## Pb3ZrTi2O9 [Cm], -0.5% biaxial strain in the (001) plane
DFT (PBEsol) results
volume: 13.0 Å³ per atom

## ordered AlP$_{0.5}$As$_{0.5}$ [P-4m2, No. 115]
GFN1-xTB (tight binding) results
volume: 21.4 Å³ per atom

## cubic perovskite strontium stannate, +2% uniaxial strain parallel to [111]
DFT (PBEsol) results
volume: 13.5 Å³ per atom
experiment: unstrained SrSnO3 (Pnma): volume = 13.07 Å³/atom (diffraction)

## BaHfO$_7$V$_2$ [Imma, No. 74]
PET-OMat-S (machine-learned potential) results
volume: 12.6 Å³ per atom

## Ag$_2$HN [R3m, No. 160]
DFT (r2SCAN) results
volume: 13.3 Å³ per atom

## cesium silver indium bromide (Cs$_2$AgInBr$_6$) [P4/mmm, No. 123]
SevenNet-l3i5 (machine-learned potential) results
volume: 36.1 Å³ per atom

## MnSiN2 [Pna21], -1% biaxial strain in the (010) plane
DFT (r2SCAN) results
volume: 10.6 Å³ per atom
experiment: unstrained MnSiN2 (Pna21): volume = 10.89 Å³/atom (diffraction)

## AsIn$_3$P$_2$ [Imm2, No. 44]
DFT (r2SCAN) results
volume: 26.6 Å³ per atom

## AgCl$_2$Li [P4/mmm, No. 123]
MACE-MPA-0+D3(BJ) (machine-learned potential) results
volume: 19.5 Å³ per atom

## Ge$_6$Mn$_3$Nb$_3$Y [P6mm, No. 183]
DFT (PBEsol) results
volume: 16.1 Å³ per atom

## SnGe [C2/m], +1.5% biaxial strain in the (010) plane
DFT (PBEsol) results
volume: 23.1 Å³ per atom

## CuInO2 [R3m]
SevenNet-l3i5 (machine-learned potential) results
volume: 14.3 Å³ per atom
experiment: CuInO2 (R-3m): volume = 13.60 Å³/atom (diffraction)

## HfO$_8$Ti$_2$V [Cmm2, No. 35], (100) in-plane biaxial strain of -0.5%
DFT (PBEsol) results
volume: 10.7 Å³ per atom

## Pt$_3$Ru$_5$ [P-6m2, No. 187]
MACE-MPA-0 (machine-learned potential) results
volume: 14.6 Å³ per atom

## SrTi2ZrO6 [P4/mmm], at 16 GPa
DFT (r2SCAN) results
volume: 10.8 Å³ per atom

## Nb$_5$P$_6$ [P6$_3$/mcm, No. 193]
DFT (LDA) results
volume: 16.2 Å³ per atom

## Mg3ZnO4 [Pm-3m], -0.8% biaxial strain in the (001) plane
DFT (PBE) results
volume: 9.7 Å³ per atom

## ordered Sc$_{0.5}$In$_{0.5}$N [P-4m2, No. 115]
SCAN results
volume: 15.0 Å³ per atom

## delafossite LuAgO2 [R-3m]
DFT (PBEsol) results
volume: 15.4 Å³ per atom

## BiSn [Fm-3m, No. 225], +2% uniaxial strain parallel to [110]
DFT (PBE) results
volume: 32.4 Å³ per atom

## S$_6$SeSn$_2$Zn$_5$ [R3m, No. 160]
DFT (PBE) results
volume: 23.8 Å³ per atom

## HfZrTi2O8 [C222], -1.6% uniaxial strain along [001]
MACE-MPA-0 (machine-learned potential) results
volume: 13.2 Å³ per atom

## PbSc2Te4 [I-4m2], at 3 GPa
DFT (PBEsol) results
volume: 29.1 Å³ per atom

## bismuth monotelluride (BiTe) [Fm-3m, No. 225]
PET-MAD-S 1.6 (machine-learned potential) results
volume: 33.7 Å³ per atom
experiment: volume = 33.85 Å³/atom (diffraction)

## O$_4$SnZr [Cmmm, No. 65], (010) in-plane biaxial strain of -3%
r2SCAN+rVV10 results
volume: 11.8 Å³ per atom

## Hf$_2$S$_8$TiZr [P-42m, No. 111], at 2.5 GPa
MACE-MPA-0 (machine-learned potential) results
volume: 19.7 Å³ per atom

## magnesium chloride (MgCl$_2$) [P4$_2$/mnm, No. 136], (001) in-plane biaxial strain of -1%
DFT (PBE) results
volume: 22.2 Å³ per atom
experiment: unstrained MgCl2 (P-3m1): volume = 22.68 Å³/atom (diffraction)

## Fe$_2$MnNi [P4mm, No. 99]
DFT (PBE) results
volume: 10.8 Å³ per atom

## Ge$_{11}$Si [P3m1, No. 156], -1.5% uniaxial strain parallel to [11-20]
Tersoff (force field) results
volume: 22.2 Å³ per atom

## Bi$_3$Sb [R3m, No. 160], (0001) in-plane biaxial strain of +1%
DFT (PBEsol) results
volume: 33.6 Å³ per atom

## D022 NbPd3 [I4/mmm], -1.2% biaxial strain in the (100) plane
DFT (PBEsol) results
volume: 14.8 Å³ per atom
experiment: unstrained NbPd3 (I4/mmm): volume = 15.01 Å³/atom (diffraction)

## SrEuTi2O6 [Fm-3m], at 12 GPa
PET-OMat-S (machine-learned potential) results
volume: 11.5 Å³ per atom